Simulation summary

[r2SCAN, at 300 K with vibrations] TiCu2BaSe4 in P2/c: volume at 300 K with vibrations by r2SCAN = 27.13 Å³ per atom
[r2SCAN, at 300 K with vibrations] VMg3O4 in R-3m: volume at 300 K with vibrations by r2SCAN = 9.55 Å³ per atom
[r2SCAN, at 300 K with vibrations] Ir2OsRu in R-3: volume at 300 K with vibrations by r2SCAN = 14.06 Å³ per atom
[r2SCAN, at 300 K with vibrations] TlUO3 in Pm-3m: volume at 300 K with vibrations by r2SCAN = 16.36 Å³ per atom
[r2SCAN, at 300 K with vibrations] Ni2ZnF6 in P42/mnm: volume at 300 K with vibrations by r2SCAN = 11.33 Å³ per atom
[r2SCAN+rVV10, at 300 K with vibrations] strontium hydroxide (Sr(OH)2) in Pnma: volume at 300 K with vibrations by r2SCAN = 11.67 Å³ per atom
[r2SCAN+D4, at 300 K with vibrations] Al2Si3O8(OH)2·H2O in P1: volume at 300 K with vibrations by r2SCAN = 10.08 Å³ per atom
[r2SCAN+rVV10, at 300 K with vibrations] VLiF3 in R32: volume at 300 K with vibrations by r2SCAN = 10.72 Å³ per atom
[r2SCAN, at 300 K with vibrations] elpasolite ScNaCs2F6 in Fm-3m: volume at 300 K with vibrations by r2SCAN = 17.70 Å³ per atom
[r2SCAN, at 300 K with vibrations] ferruccite (sodium tetrafluoroborate) in Cmcm: volume at 300 K with vibrations by r2SCAN = 12.21 Å³ per atom [lab value: volume 12.11 Å³/atom (diffraction)]
[r2SCAN+rVV10, at 300 K with vibrations] YNaRb2F6 in I4/m: volume at 300 K with vibrations by r2SCAN = 17.32 Å³ per atom [lab value: YNaRb2F6 (Fm-3m): volume 17.59 Å³/atom (diffraction)]
[r2SCAN+D4, at 300 K with vibrations] Bi2Y6Se5S7 in Pm: volume at 300 K with vibrations by r2SCAN = 28.38 Å³ per atom